DFT results

rhombohedral LiAgFeNi3O8 (R3m) by PBE+U → density of states within about 0.4 eV of the Fermi level 0.459 states/eV per atom, spin polarisation near the Fermi level 96.80 %, largest spin moment on one atom 3.865 μB
rhombohedral ordered Mg0.2Zn0.8O (R-3m), V_O^{×} (site 1 of 3), periodic cell with 40 atoms by HSEsol → theoretical widest gap near the Fermi level 1.249 eV, theoretical gap between filled and empty levels 1.249 eV [observed: Mg0.2Zn0.8O (wurtzite, P63mc): band gap 3.58 eV (film, 300 K, UV-Vis transmittance and reflectance)]
SiO2 (Pna21), (100) surface, 5.1 Å film by DFT-PBEsol → electron affinity 2.93 eV [observed: SiO2 (amorphous): electron affinity 0.9 eV (298 K)]
monoclinic LiSbSe2 (Cm) by PET-MAD-S 1.6 (machine-learned potential) → formation energy -0.71 eV per atom
HfTaS2Te2 (P2/m), sheet, 1 layer by MACE-MPA-0 (machine-learned potential) (remark: doubtful: it includes the strain energy of another functional's geometry) → formation energy -0.90 eV per atom
rhombohedral ordered In0.5Ga0.5Se (R3m), 2D sheet, 2 layers thick by PBE+D3(BJ) → cleavage energy 0.31 J/m²
orthorhombic ordered Hf0.75Zr0.25N (Cmmm), biaxial ε∥ = +0.75% in (001) ∥ {110}_cubic by DFT-PBEsol → density of states within about 0.4 eV of the Fermi level 0.300 states/eV per atom
rhombohedral ordered SnS1.25Se0.75 (R3m) by rVV10 → theoretical widest gap near the Fermi level 0.345 eV, theoretical gap between filled and empty levels 0.345 eV [observed: SnS1.25Se0.75 (alloy, P-3m1): optical gap 1.71 eV (300 K, piezoreflectance)]
tetragonal Co2Cu (I4/mmm) by MEAM (force field) → bulk modulus 180 GPa
tetragonal ordered Hg0.5Cd0.5Te (P-4m2) by PET-OMat-S (machine-learned potential) → bulk modulus 33 GPa
cubic Eu4ClF7 (P-43m) by DFT-PBE → largest spin moment on one atom 6.827 μB
PbSnSSe (P3m1), (11-20) surface, 4.1 Å film by DFT-PBE → theoretical smallest direct gap 1.675 eV
hcp Pt (P63/mmc), (11-20) surface, 5.5 Å film by PET-OMat-S (machine-learned potential) → surface energy 1.66 J/m² [observed: Pt (Fm-3m): mean surface energy 2.28 J/m² (solid at melting point)]
diamond-cubic Ge (Fd-3m), (001) surface, 5.7 Å film, hydrogen-capped by PBE0@PBE → ionization potential 5.83 eV
NiSi, (001) surface slab, approximately 8 Å thick, with Ge on the outermost Si sites by DFT-PBE → mean distance to the nearest neighbour 2.297 Å, height between the outermost atoms 7.697 Å, distance from a replaced site to the nearest atom of the rest of the film 2.394 Å
InGa3Se4 (P3m1) by PBE+D3(BJ) → lattice constant a 3.832 Å, lattice constant c 16.07 Å
Ga2Al3P2As3 (Imm2), (100) surface, 8.0 Å film by DFT-PBEsol → ionization potential 5.44 eV
1T-PtSe2 (P-3m1), sheet, 2 layers by DFT (LDA) → cleavage energy 0.42 J/m²
MoCoSi (F-43m), (110) surface, 3.9 Å film by RPBE → work function 4.29 eV
orthorhombic Cd3F2BrCl3 (Fmm2) by DFT-PBE (remark: doubtful) → hole mass (harmonic mean over directions) 1.137 m_e
Nb2Se3 (P21/m), (010) surface, 6.9 Å film by DFT (r2SCAN) → work function 4.95 eV
orthorhombic ordered Ge0.375Si0.625 (Amm2), (001) biaxial strain, ε∥ = +4.5% by PBEsol0 (remark: doubtful) → theoretical widest gap near the Fermi level 0.939 eV, theoretical gap between filled and empty levels 0.939 eV
orthorhombic ZrGeHf4O12 (I222) by MACE-MPA-0 (machine-learned potential) → highest zone-centre vibration of the computed cell 890.8 cm⁻¹, energy of mixing from GeHf2O6 and ZrHf2O6 in the C222 structure -1.131 meV/atom
(111) cubic Pd surface (Fm-3m), 11.2 Å thick layer by optB88-vdW → theoretical band gap 0.00 eV [observed: bulk Pd (Fm-3m): band gap 0 eV (a metal, no gap)]